| Formula | Space group | Theory | Remark | Result | experiment |
|---|---|---|---|---|---|
| orthorhombic Ni3V2O8 | Cmce, No. 64 | AM05 | - | total magnetic moment per atom 0.15 μB per atom | - |
| 211 MAX phase V2AlC | - | AM05 | - | elastic stiffness constant C33 343 GPa; elastic stiffness constant C44 160 GPa; elastic stiffness constant C66 143 GPa | - |
| CdCr2S4 thiospinel | - | HSEsol | - | high-frequency relative permittivity 7.53 | electronic permittivity 7.84 (spinel, 300 K) |
| orthorhombic Ag8SnSe6 | - | r2SCANh | it relaxed far from the starting structure | calculated Eg (direct) 0.85 eV | band gap 0.82 eV |
| K2PdSe10 | Pbam | SCAN | - | unit-cell edge length a 8.390 angstrom; length of lattice vector b 16.604 angstrom; cell parameter along the c axis 11.152 angstrom | - |
| 9R-BaRuO3 | R-3m | PET-OMat, harmonic, on a structure that the potential relaxed and DFT didn't | without LO-TO splitting | highest optical phonon frequency at Γ 587 cm^-1 | highest zone-centre phonon 625 cm⁻¹ (9-layer polytype, single crystal, 300 K, Raman scattering) |
| C15 TmPt2 | - | BEEF-vdW | 4f moments left out | total magnetic moment per atom 0.00 μB per atom | - |
| Rh | - | SCAN | - | elastic stiffness constant C33 469 GPa; elastic stiffness constant C44 204 GPa; elastic stiffness constant C66 204 GPa | C44 184.1 GPa (single crystal, 300 K) |